| Formula | Symmetry | Functional | Result | experiment |
|---|---|---|---|---|
| CuCaGe$_{2}$O$_{6}$ | P2$_{1}$/c | r²SCAN and HSE06 | high-frequency dielectric constant 3.46; ε$_{ion}$ 7.27; index of refraction 1.86; birefringence 0.054; sub-bandgap reflectance 0.090; α$_{el}$ 12.6 Å³ per formula unit | - |
| Lu2CdSe4 | Fd-3m | r²SCAN and r²SCAN+rVV10 | high-frequency dielectric constant 6.52; ε$_{ion}$ 6.69; index of refraction 2.55; birefringence 0.000; sub-bandgap reflectance 0.191; α$_{el}$ 29.4 Å³ per formula unit | - |
| Bi$_{2}$O$_{6}$Se | Ccce | r2SCAN | high-frequency dielectric constant 5.10; ε$_{ion}$ 41.9; index of refraction 2.26; birefringence 0.052; sub-bandgap reflectance 0.149; α$_{el}$ 17.3 Å³ per formula unit | - |
| LaYO$_{2}$CN$_{2}$ | P3m1 | HSE06 | high-frequency dielectric constant 3.71; index of refraction 1.93; birefringence 0.285; sub-bandgap reflectance 0.100; α$_{el}$ 12.1 Å³ per formula unit | - |
| HfAgSi$_{2}$O$_{7}$ | C2 | HSE06 | high-frequency dielectric constant 4.00; index of refraction 2.00; birefringence 0.270; sub-bandgap reflectance 0.111; α$_{el}$ 16.0 Å³ per formula unit | - |
| CaMn2O4 | Pbcm | HSE06 | high-frequency dielectric constant 4.81; index of refraction 2.19; birefringence 0.120; sub-bandgap reflectance 0.140; α$_{el}$ 10.2 Å³ per formula unit | refractive index 2.1 (marokite, single crystal, at 589 nm, least principal value, approximate value) |
| Mo$_{2}$BiAgO$_{8}$ | I$\bar{4}$m2 | HSE06 | high-frequency dielectric constant 4.21; index of refraction 2.05; birefringence 0.181; sub-bandgap reflectance 0.119; α$_{el}$ 22.8 Å³ per formula unit | - |
| Nb$_{2}$SrO$_{6}$ | Pbam | r2SCAN | high-frequency dielectric constant 4.71; ε$_{ion}$ 44.6; index of refraction 2.17; birefringence 0.294; sub-bandgap reflectance 0.136; α$_{el}$ 15.9 Å³ per formula unit | - |
| full-Heusler TiRu$_{2}$Si | - | HSE06 | high-frequency dielectric constant 20.9; index of refraction 4.57; birefringence 0.000; sub-bandgap reflectance 0.411; α$_{el}$ 11.0 Å³ per formula unit | - |
| MgBaTe$_{2}$O$_{7}$ | Ama2 | r2SCAN | high-frequency dielectric constant 3.76; ε$_{ion}$ 10.1; index of refraction 1.94; birefringence 0.192; sub-bandgap reflectance 0.102; α$_{el}$ 17.9 Å³ per formula unit | - |
| otavite (CdCO$_{3}$) | - | r2SCAN | high-frequency dielectric constant 3.13; ε$_{ion}$ 6.62; index of refraction 1.77; birefringence 0.221; sub-bandgap reflectance 0.077; α$_{el}$ 5.70 Å³ per formula unit | refractive index 1.83 (at 589 nm, in the basal plane, tabulated mineral optical data) |
| Ag2O3 | Fdd2 | r2SCAN | high-frequency dielectric constant 11.4; ε$_{ion}$ 1.61; index of refraction 3.37; birefringence 0.779; sub-bandgap reflectance 0.294; α$_{el}$ 11.6 Å³ per formula unit | - |
| Ba$_{5}$Zn$_{2}$B$_{4}$O$_{12}$F$_{2}$ | C2/c | r2SCAN | high-frequency dielectric constant 3.02; ε$_{ion}$ 7.46; index of refraction 1.74; birefringence 0.040; sub-bandgap reflectance 0.073; α$_{el}$ 34.8 Å³ per formula unit | - |
| SnBi$_{12}$O$_{20}$ | I23 | HSE06 | high-frequency dielectric constant 5.42; index of refraction 2.33; birefringence 0.000; sub-bandgap reflectance 0.159; α$_{el}$ 76.8 Å³ per formula unit | - |
| Mg$_{2}$Ba$_{2}$As$_{2}$O | C2/m | HSE06 | high-frequency dielectric constant 6.87; index of refraction 2.62; birefringence 0.122; sub-bandgap reflectance 0.200; α$_{el}$ 26.8 Å³ per formula unit | - |
| MoTmO$_{4}$F | P2$_{1}$/c | r2SCAN | high-frequency dielectric constant 3.53; ε$_{ion}$ 6.43; index of refraction 1.88; birefringence 0.050; sub-bandgap reflectance 0.093; α$_{el}$ 10.3 Å³ per formula unit | - |